RuCoPd2Si8 (space group P2/m) by PET-OMat-S (machine-learned potential) (remark: doubtful: it relaxed to a cell whose proportions differ from the given one's by over 8%) -> bulk modulus 140 GPa
trigonal Ge3Si (space group P3m1) by PBEsol -> lattice constant a 3.965 Å, lattice constant c 13.01 Å, density 4.610 g/cm³, mean distance to the nearest neighbour 2.425 Å, shortest distance from Ge to its first shell of neighbours 2.405 Å, longest distance from Ge to its first shell of neighbours 2.470 Å
cubic LiCNi3 (space group Pm-3m) by PET-OMat-S (machine-learned potential) -> shear modulus (Hill average) 64.14 GPa, Young's modulus (Hill average) 170.9 GPa, elastic constant C11 344.3 GPa, elastic constant C12 83.01 GPa, elastic constant C44 38.09 GPa, Poisson's ratio (Hill average) 0.333
PtSn2S2Se4, two-dimensional crystal, under an in-plane biaxial strain of +0.8% by PBE -> energy relative to the unstrained cell 1.387 meV/atom, mean in-plane stress, positive in tension 0.659 N/m
GaIn3Se3S, two-dimensional crystal by PBEsol -> electron effective mass 0.21 electron masses
RuFe3C4 (space group R3) by PBEsol (remark: doubtful: the gap is so narrow that the bands may be inverted) -> hole mass (harmonic mean over directions) 1.567 m_e
MgZn3O4 (space group P3m1), +2% uniaxial strain along [0001] by PBE -> electron effective mass 0.21 electron masses
orthorhombic Al2GaSb2As (space group Imm2), +1% (001) biaxial strain by mBJ -> calculated smallest direct gap 1.224 eV
trigonal VTiHfN3 (space group P3m1) by WC (remark: doubtful) -> formation energy -1.87 eV per atom
double perovskite CuSr2TeO6 by PBE -> density 5.863 g/cm³, mean distance to the nearest neighbour 2.102 Å, lattice constant a 5.471 Å, lattice constant c 8.750 Å, mean distance from the Te site to its 6 nearest neighbours 1.963 Å; vs expt.: a = 5.432, c = 8.467 Å (powder XRD)
BiSb3Se2Te4, sheet, -0.5% biaxial strain in its plane by PBE+D3(BJ) -> ionization energy 5.00 eV
cubic Ru2NbTi (space group Fm-3m) by PBEsol (remark: without LO-TO splitting) -> highest zone-center phonon 216 cm⁻¹
rhombohedral Sn2Cu3Co3 (space group R3m) by LDA -> magnetic moment 0.38 μB per atom
monoclinic AuAgK4SbAs (space group Cm), -0.75% (001) biaxial strain by PBEsol+D3 -> hole mass (harmonic mean over directions) 1.340 m_e
B3N2P (space group Cm), -1.2% uniaxial strain along [010] by LDA -> calculated band gap 0.92 eV
rocksalt MgS (space group Fm-3m), -1.5% (001) biaxial strain by PBE -> density 2.683 g/cm³, mean distance to the nearest neighbour 2.573 Å, shortest distance from S to its first shell of neighbours 2.573 Å, longest distance from S to its first shell of neighbours 2.636 Å, strain normal to the (001) plane 0.923 %; vs expt.: unstrained MgS (cubic, Fm-3m): density = 2.68 g/cm³ (298 K)
trigonal Ag3Ca3As2P (space group P3) by PBEsol -> calculated band gap 0.00 eV
monoclinic Ni3IrGeSi3 (space group Pm) by SevenNet-l3i5 (machine-learned potential) -> shear modulus (Hill average) 48.24 GPa, Young's modulus (Hill average) 132.1 GPa, Poisson's ratio (Hill average) 0.369, longitudinal speed of sound in a polycrystal 5.307 km/s, transverse speed of sound in a polycrystal 2.414 km/s, elastic Debye temperature 343.1 K
cubic TaKO3, uniaxially strained by -4.5% along [111], zero transverse strain by PBE -> energy relative to the unstrained cell 28.89 meV/atom, uniaxial stress, positive in tension -15.85 GPa
orthorhombic Sn2Ag5Pd (space group Pmm2), +3% (100) biaxial strain by PBE (remark: doubtful) -> density of states within about 0.2 eV of the Fermi level 0.281 states/eV per atom, energy relative to the unstrained cell 12.16 meV/atom
In3SbP2 (space group I-4m2), -0.5% biaxial strain in the (110) plane by WC -> energy relative to the unstrained cell 0.266 meV/atom, mean in-plane stress, positive in tension -0.330 GPa
tetragonal Al2GaTlSb4 (space group P-4m2) by PET-OMat-S (machine-learned potential) -> formation energy -0.06 eV per atom
tetragonal Pb2Cs2Cl3I3 (space group P-4m2) by PBE (remark: doubtful: it includes the strain energy of another functional's geometry) -> formation energy -1.31 eV per atom
TiSnSe4 (space group Imma) by PBE+rVV10L -> density of states within about 0.4 eV of the Fermi level 0.380 states/eV per atom
L12 Au3Pd (space group Pm-3m) by PBE -> volume 17.2 Å³ per atom
wurtzite CdS by PBE -> volume 26.3 Å³ per atom; vs expt.: volume = 25.12 Å³/atom (diffraction)
trigonal MnPbPAs (space group P3m1) by LDA -> formation energy 0.16 eV per atom
orthorhombic Ga4PAs3 (space group Amm2), +1.5% (001) biaxial strain by r2SCAN (remark: without LO-TO splitting) -> highest zone-center phonon 337 cm⁻¹
monoclinic Zr5HfN6 (space group C2/m), +1% (100) biaxial strain by PBEsol -> density of states within about 0.4 eV of the Fermi level 0.309 states/eV per atom, energy relative to the unstrained cell 4.146 meV/atom, mean in-plane stress, positive in tension 5.345 GPa
orthorhombic In8CuAg3 (space group C222), (001) in-plane biaxial strain of -4.5%, no out-of-plane cell relaxation by PBE (remark: doubtful) -> density of states within about 0.4 eV of the Fermi level 0.318 states/eV per atom, energy relative to the unstrained cell 47.55 meV/atom
trigonal Al3P2As (space group P3m1) by MACE-MPA-0 (machine-learned potential) -> shear modulus (Hill average) 41.08 GPa, Young's modulus (Hill average) 107.4 GPa, elastic constant C11 157.2 GPa, elastic constant C12 64.90 GPa, elastic constant C13 55.10 GPa, elastic constant C33 169.1 GPa
LiAgGeS3 (space group P21) by PBE+D3(BJ) -> volume 21.0 Å³ per atom